Computed values

Crystal & Space group & Functional & Bulk modulus [GPa] & expt. \\
\hline
AlGe3V8O16 & P-4m2 & r2SCAN & 200 & - \\
LiYb$_6$Cu$_{22}$ & Fm$\bar{3}$m & r2SCAN & 80 & - \\
Zr$_{11}$WC$_{12}$ & C2/m & r2SCAN & 243 & - \\
RuSbS & Pbca & r2SCAN+rVV10 & 150 & - \\
YOsIr & R$\bar{3}$m & r2SCAN & 218 & - \\
Cu$_2$Cd$_5$InS$_8$ & P2 & r2SCAN & 65 & - \\
Ta$_3$O$_2$ & Aem2 & r2SCAN+rVV10 & 210 & - \\
CsTi$_{18}$B$_{18}$O$_6$N$_6$ & P$\bar{6}$2m & r2SCAN+rVV10 & 146 & - \\
chalcopyrite magnesium germanium arsenide & - & r2SCAN & 60 & - \\
SrCuMgGaSe$_4$ & I$\bar{4}$ & r2SCAN & 46 & - \\
ZrFeSi & Pnma & PBEsol & 185 & - \\
Cs4Fe5Ge7O24 & P-1 & r2SCAN+U & 35 & - \\
Cs$_2$K$_2$MgIn$_2$As$_4$ & C2/m & r2SCAN+rVV10 & 23 & - \\
ScHfN$_2$ & P4/mmm & r2SCAN & 252 & - \\
Pb$_2$Ni$_2$O$_7$ & Fd$\bar{3}$m & r2SCAN & 189 & - \\
NaGaSi2O6 & Pbcn & r2SCAN & 134 & NaGaSi2O6 (clinopyroxene, C2/c): bulk modulus = 122 GPa (300 K) \\